With DFT-LDA, we obtain for neutral Zn on the Cd site (ZnCd) in CdZn3S2Se2 [Pm, #6] (simulation box of 32 atoms) a calculated largest gap near EF of 1.050 eV and a calculated gap between the highest occupied and lowest unoccupied levels of 1.050 eV.
Calculations on the (100) surface of AgCl [P42/mnm, #136] (3.5 Å thick) with HSE06 hybrid DFT yield a calculated electronic band gap of 3.26 eV. Experiment gives bulk AgCl (phase not stated) a band gap of 3.2 eV (50 K).
Calculations on RuCo5Ni4 [Pm, #6] with BEEF-vdW yield an electronic DOS in a window of about ±0.4 eV centered on the Fermi energy of 1.083 states/eV per atom, a spin polarisation of the electronic states near the Fermi level of -43.26 % and a maximum local spin moment of 1.784 Bohr magnetons.
With r2SCAN meta-GGA, we obtain for the (110) surface of half-Heusler TaIrGe (12.6 Å thick) a calculated electronic band gap of 0.00 eV. In the lab, bulk TaIrGe (cubic half-Heusler (LiAlSi-type), F-43m) shows a band gap of 1.64 eV (ceramic, 300 K, UV-vis diffuse reflectance).